[rVV10] C5H4N2O2 [P21/m, No. 11], 1 GPa: lowest optical-branch frequency at the BZ center (negative for an imaginary mode) = 49.45 cm⁻¹
[HSE06] Mg3V2S8 [R-3m, No. 166]: volumetric mass density = 2.564 g/cc, average nearest-neighbor distance ⟨d_NN⟩ = 2.201 Å, unit cell dimension a = 6.965 Å, c = 19.94 Å, average S-site bond length (first coordination sphere) = 2.131 Å
[r2SCAN] ScYAl2O6 [P-3m1]: calculated electronic band gap = 4.66 eV
[PBEsol+U] LaFeO3 (lanthanum ferrite) [R-3c, No. 167], FM configuration: largest local magnetic moment (spin contribution) = 3.939 μ_B; vs experiment: LaFeO3 (orthorhombic perovskite, Pnma): ordered moment = 3.9 μB (for Fe)
[LDA] Ge3Bi2Te6 [R3m, No. 160], 4 GPa: electronic DOS in a window of about ±0.4 eV centered on the Fermi energy = 0.263 states/eV per atom
[r2SCAN] CoIr2PdGe4 [Pm]: electronic DOS in a window of about ±0.2 eV centered on the Fermi energy = 0.332 states/eV per atom
[rVV10] C8H14O4 [P1, No. 1]: unit cell dimension a = 5.587 Å, unit-cell parameter b = 6.156 Å, c = 6.499 Å, volumetric mass density = 1.375 g/cc, average nearest-neighbor distance ⟨d_NN⟩ = 1.104 Å, shortest center-to-vertex distance in the C coordination polyhedron = 1.097 Å
[PET-MAD-S 1.6 (machine-learned potential)] Cu3Al3SiSe8 [P-4, No. 81]: B_0 = 56 GPa
[r2SCAN] Rb3TaSeTe3 [Cmc21, No. 36], Cm chemical order, 40% hetero-pairs: reciprocal of the direction-averaged inverse hole effective mass = 0.978 mₑ
[MACE-MPA-0 (machine-learned potential)] palmierite-type strontium orthovanadate, +1.5% uniaxial strain parallel to [1-100]: energy difference ΔE with respect to the unstrained lattice = 0.685 meV atom⁻¹, axial stress under uniaxial loading (tensile positive) = 0.975 GPa
[vdW-DF3-opt1] Mg2Pt4B [Cmmm, No. 65], 12 GPa: electronic DOS in a window of about ±0.2 eV centered on the Fermi energy = 0.285 states/eV per atom
[SevenNet-0 (machine-learned potential)] KIrF6 [R-3m]: arithmetic mean of the Voigt and Reuss shear moduli = 3.41 GPa, isotropic Young's modulus in the Voigt–Reuss–Hill (VRH) scheme = 9.57 GPa, C11 = 19.33 GPa, C12 = 16.21 GPa, C13 = 10.79 GPa, C33 = 36.34 GPa
[rev-vdW-DF2] TaTi2Se4Te2 [P3m1, No. 156]: average volume per atom = 24.2 Å^3/atom
[PET-MAD-S 1.6 (machine-learned potential)] Rh4CuZnGa2 [P4/mmm, No. 123]: ΔE_f = -0.57 eV/atom
[HSE06+BSE] MgGa2SnO6 [R3, No. 146]: optical transition energy (median) = 9.019 eV
[CHGNet 0.3.0 (machine-learned potential)] PdNi2In [P4/mmm, No. 123], ε_biax = -1% in the (001) plane: energy difference ΔE with respect to the unstrained lattice = 0.830 meV atom⁻¹, mean in-plane stress σ_∥ (positive = tensile) = -0.933 GPa
[HSE06] Be2Zn2STe3 [R3m, No. 160], +2.25% shear deformation between [11-20] and [0001]: calculated electronic band gap = 1.68 eV
[PBEsol] Fe6InGe [P4/mmm], +1.5% shear strain between [110] and [001]: calculated electronic band gap = 0.00 eV
[vdW-DF-C09] BaAgPO4 [P-421m, No. 113] (remark: doubtful: it relaxed to a cell whose proportions differ from the given one's by over 8%): average volume per atom = 17.8 Å^3/atom
[PBEsol+DMFT] Mn2Ni3 [R-3m], -3.6% biaxial strain in the (10-10) plane: maximum long-time d-shell magnetic moment in the paramagnetic phase = 0.529 μ_B, maximum instantaneous local moment of a d shell = 2.096 μ_B, quasiparticle mass enhancement 1/Z = 1.736
[HSE06] NaTe3 [C2/m] (remark: doubtful: it includes the strain energy of another functional's geometry): ΔE_f = -0.36 eV/atom; vs experiment: NaTe3 (P-3c1): formation enthalpy = -210.6 kJ/mol
[PET-OMat-S (machine-learned potential)] VFe6Ni7 [P4/mmm, No. 123]: B_0 = 173 GPa
[LDA] Fe2Ni9As [P4/mmm, No. 123], 2.5 GPa: calculated electronic band gap = 0.00 eV
[LDA (VWN)] NbS2 [P63/mmc]: calculated electronic band gap = 0.00 eV; vs experiment: NbS2 (phase not stated): band gap = 0 eV (a metal, no gap)